Calculated properties

Q: What does DFT-r2SCAN give for Ag5CrF8 [Pnnm]?
A: The calculated band-gap energy is 0.76 eV.

Q: What does DFT-r2SCAN give for BaIrO3 [#185]?
A: The largest local moment is 0.20 μ_B, the magnetization is 0.02 T and the magnitude of the spin polarization at the Fermi level is 18 %.
As measured, BaIrO3 (9-layer polytype, C2/m) has a saturation moment per atom of 0.006 μB (5 K, magnetisation).

Q: What does DFT-r2SCAN give for Al2Hf5N3 [R-3m]?
A: The shear elastic modulus is 131 GPa and the elastic modulus is 317 GPa.

Task: estimate the a search for hops corrected in HSE06 (with a learned potential, which alone relaxed some or all structures) result for CdNiPd3O8 [#166] (ion: Cu, by: interstitial, directions: 1).
Answer: HSE06 migration barrier of interstitial Cu along the lowest-energy path 1.47 eV